Calculated properties

Calculations on Ni2Na2B12O21 (C2/c, #15) with r²SCAN+U yield a volume per atom of 9.8 Å³ per atom. When it is measured, the volume is 9.78 Å³/atom (diffraction).
Calculations on VCo3Pt12 intermetallic (P4/mmm, #123) with DFT-r2SCAN yield a N(E_F) of 0.91 per eV per atom.
With DFT-r2SCAN, we obtain for ZrCu2TeS2 (C2/m, #12) a heat of formation of -0.89 eV atom⁻¹.
With r²SCAN+rVV10 shifted to the HSE06 gap, we obtain for RuSiON5H12F7 (Pc) a n(0) of 1.65, an electronic part of the relative permittivity (ε_el) of 2.72, an index of refraction at 589 nm of 1.68, a birefringence Δn at long wavelengths of 0.335, a birefringence Δn at 589 nm of 0.382 and an Abbe no. of 29.
Calculations on HfCoNiZn (F-43m) with DFT-r2SCAN yield a reflectance at a wavelength of 450 nm of 43 %, a reflectance at a wavelength of 550 nm of 55 %, a reflectance at a wavelength of 633 nm of 53 % and a reflectance at a wavelength of 650 nm of 53 %.
With DFT-r2SCAN, we obtain for ZrNiZn2 intermetallic (F-43m, #216) an absorption cross section per particle volume (C_abs/V) for a small sphere immersed in water, 400 to 700 nm of 13 μm²/μm³ and an absorption cross section per particle volume (C_abs/V) for a small sphere immersed in water, 700 to 1350 nm of 4.3 μm²/μm³.
Calculations on AcSb5O12 (R-3m, #166) with DFT-r2SCAN yield an energy above the hull (EAH) of 0.0 meV per atom, an atomization energy per atom of 4.69 eV atom⁻¹, a mass per unit volume of 6.47 g cm⁻³ and a formation energy E_f calculated with spin–orbit coupling (SOC) of -1.881 eV atom⁻¹.
With DFT-r2SCAN, we obtain for Eu4LiB3N6 (Im-3m, #229) an interband part of Im ε(ω) at a photon energy of 0.5 eV of 14, an interband part of Im ε(ω) at a photon energy of 0.75 eV of 9.9, an interband part of Im ε(ω) at a photon energy of 1 eV of 6.9, an interband part of Im ε(ω) at a photon energy of 1.25 eV of 5.9, an interband part of Im ε(ω) at a photon energy of 1.5 eV of 5.0 and an interband part of Im ε(ω) at a photon energy of 2 eV of 2.8.
With r²SCAN+rVV10, we obtain for CdC2O2N2H6I2 (P-1) an EFG V_zz (I) of -22.7 ×10²¹ V/m², an EFG asymmetry parameter η at the I site of 0.06, a magnitude of the I quadrupole coupling constant of 378 MHz and a highest pure quadrupole resonance frequency of iodine of 113 MHz.
With r²SCAN shifted to the HSE06 gap, we obtain for RbZn4As3 (rubidium zinc arsenide) (R-3m, #166) a n(0) of 3.31, an electronic part of the relative permittivity (ε_el) of 11.0, an index of refraction at 589 nm of 3.81, a birefringence Δn at long wavelengths of 0.280, a birefringence Δn at 589 nm of 0.103 and a lowest photon energy with direct absorption coefficient α_dir ≥ 1 μm⁻¹ of 1.43 eV.
With DFT-r2SCAN, we obtain for ZnSeO3 (P21/c, #14) a volume per atom of 14.2 Å³ per atom. Experimentally, ZnSeO3 (Pbca) has a volume of 13.40 Å³/atom (diffraction).
With r²SCAN+U, we obtain for Ni3OF5 (P21) an energy above the hull (EAH) of 68 meV per atom and a mass per unit volume of 4.80 g cm⁻³.
Calculations on BiCd2PaO6 (bismuth cadmium protactinium oxide) (R3, #146) with r²SCAN with spin–orbit coupling yield a spin-orbit-induced spin splitting in the valence band of 23 meV, a coefficient α of the SOC-induced valence-band spin splitting of 0.24 eV Å and a spin splitting Δ_CB of 36 meV.
Calculations on Mg2Hf2Pt3 intermetallic (R-3m, #166) with DFT-r2SCAN yield a bare conduction-electron plasma energy E_p of 2.86 eV, a minimum unscreened plasma energy over polarizations of 2.35 eV, a lowest-energy plasmon of 13.87 eV, a localised surface plasmon Q factor (−ε_1/ε_2) for 633 nm light of 0.21, a solar absorptance of an opaque sample of 45 % and a T_lum (film thickness 10 nm) of 29 %.
Calculations on KNpCl5 (potassium neptunium chloride) (C2/c, #15) with r²SCAN+U yield a magnitude of the spin contribution to the neptunium magnetic moment in the presence of SOC of 2.70 μ_B.
With DFT-r2SCAN, we obtain for TaNbMoMn intermetallic (F-43m, #216) an avg. Bader charge (Ta) of 0.53 e, an avg. Bader charge (Nb) of 0.71 e, an avg. Bader charge (Mo) of -0.72 e and an avg. Bader charge (Mn) of -0.52 e.
With r²SCAN+rVV10, we obtain for RbBi2CuBr8 (rubidium bismuth copper bromide) (P-1, #2) a magnitude of the Bi quadrupole coupling constant of 312 MHz, a highest pure quadrupole resonance frequency of bismuth of 51.8 MHz, an EFG V_zz (Cu) of -8.15 ×10²¹ V/m², an EFG asymmetry parameter η at the Cu site of 0.19, a magnitude of the Cu quadrupole coupling constant of 43.3 MHz and a highest pure quadrupole resonance frequency of copper of 21.8 MHz.
With DFT-r2SCAN, we obtain for gamma-MgH2 an EFG V_zz (Mg) of -0.33 ×10²¹ V/m², an EFG asymmetry parameter η at the Mg site of 0.49, a magnitude of the Mg quadrupole coupling constant of 1.58 MHz, a highest pure quadrupole resonance frequency of magnesium of 0.454 MHz, an EFG V_zz (H) of -0.52 ×10²¹ V/m² and an EFG asymmetry parameter η at the H site of 0.71.
With DFT-r2SCAN, we obtain for La2Ni7Al3 intermetallic (P2/m, #10) a K_0 of 126 GPa.
Calculations on Sc2PS (R-3m, #166) with DFT-r2SCAN yield a perceptual lightness L* of 57, an a* of -2, a CIELAB b* of -9 and a CIELAB chroma of 9.
Calculations on La3GeS2 (Immm, #71) with r²SCAN+rVV10 yield a heat of formation of -2.02 eV atom⁻¹.
With DFT-r2SCAN, we obtain for Ta14NbV intermetallic (Cmmm, #65) a Ta 5d projected DOS at the Fermi level (states/eV per Ta atom) of 0.98, a Nb 4d projected DOS at the Fermi level (states/eV per Nb atom) of 0.92 and a V 3d projected DOS at the Fermi level (states/eV per V atom) of 1.06.
With DFT-r2SCAN, we obtain for MgCaSiO4 olivine an EFG V_zz (Ca) of 3.02 ×10²¹ V/m², an EFG asymmetry parameter η at the Ca site of 0.08, a magnitude of the Ca quadrupole coupling constant of 2.98 MHz, a highest pure quadrupole resonance frequency of calcium of 0.639 MHz, an EFG V_zz (Mg) of -1.36 ×10²¹ V/m² and an EFG asymmetry parameter η at the Mg site of 0.45.
Calculations on C4H12F2Ga2N2O8P2 (P-1, #2) with DFT-HSE06 yield a calculated VBM–CBM gap of 6.84 eV.